| Formula | Symmetry | System | Functional | Remark | Result | experiment |
|---|---|---|---|---|---|---|
| In2IBr | Amm2 | (1+1) SL | GGA-PBEsol | doubtful | ⟨ε∞⟩ 10.31; orientationally averaged refractive index in the long-wavelength limit 3.211 | - |
| Fe2SiP | Pmc21 | - | GGA-PBEsol | - | lattice parameter a 2.829 angstrom; unit-cell edge length b 5.887 angstrom; cell parameter along the c axis 5.285 angstrom; theoretical density 6.443 g/cc; ⟨dNN⟩ 2.243 angstrom; mean Fe–neighbor distance (6 nearest neighbors) 2.284 angstrom | - |
| Zn2NiPt | Pmmm | - | GGA-PBE | - | mean density of states in a window of roughly ±0.4 eV centred on EF 0.310 states/eV per atom; isotropic shear modulus μ (Hill approximation) 63.11 GPa; Young's modulus (Voigt–Reuss–Hill average) 167.2 GPa; frequency of the highest optical mode at Γ in the computed cell 219.4 1/cm | - |
| PdRu | R-3m | (2+2) SL | GGA-PBE | - | c-axis resistivity scaling figure of merit (ρ0λ) 12.73 10⁻¹⁶ Ω m² | - |
| MgZnCd2Se4 | Pm | 1 + 1 superlattice | GGA-PBE | - | theoretical density 4.758 g/cc; ⟨dNN⟩ 2.567 angstrom; lattice parameter a 6.980 angstrom; unit-cell edge length b 4.261 angstrom; cell parameter along the c axis 7.396 angstrom; conventional-cell β 90.03 ° | - |
| Li2VSeS | Cmm2 | 2 + 2 superlattice | SCAN | doubtful: it includes the strain energy of another functional's geometry | formation energy per atom -1.0 eV/atom | - |
| indium monotelluride | - | nanosheet, bilayer, 180° twist, Te above a hollow site | HSE06@PBE | - | computed Eg (direct) 1.525 eV | - |
| Ta2Ti2Si3Ge | Pm | - | rev-vdW-DF2 | doubtful: it includes the strain energy of another functional's geometry | formation energy per atom -0.4 eV/atom | - |
| KLaTiRuO6 | P4/mmm | 2 + 2 superlattice | MACE-MPA-0 (machine-learned potential) | - | isotropic shear modulus μ (Hill approximation) 73.36 GPa; Young's modulus (Voigt–Reuss–Hill average) 192.7 GPa; second-order elastic constant C11 256.4 GPa; second-order elastic constant C12 117.7 GPa; second-order elastic constant C13 128.0 GPa; second-order elastic constant C33 293.3 GPa | - |
| rutile (titanium dioxide) | - | - | RPBE | - | second-order elastic constant C44 110.5 GPa; Voigt-Reuss-Hill Poisson ratio ν_VRH 0.264; longitudinal wave speed cL in a polycrystal 9.036 km/s; polycrystalline shear wave velocity 5.116 km/s; Debye temperature ΘD from the average sound velocity 763.0 K | C44 125 GPa (rutile, single crystal, 293 K), Poisson's ratio 0.28 (rutile), longitudinal speed of sound 9.26 km/s (Voigt-Reuss-Hill average of measured elastic constants), transverse speed of sound 5.14 km/s (rutile, polycrystal), Debye temperature 760 K (rutile) |
| Sb4S2TeSeI4 | Pm | 1 + 1 superlattice | PBE+D3(BJ) | - | computed bandgap 1.1 eV | - |
| Sb2SeTe2 | - | nanosheet, two monolayers stacked with a 180° twist, selenium above deeper-lying tellurium | GGA-PBEsol | - | computed Eg (direct) 0.404 eV | - |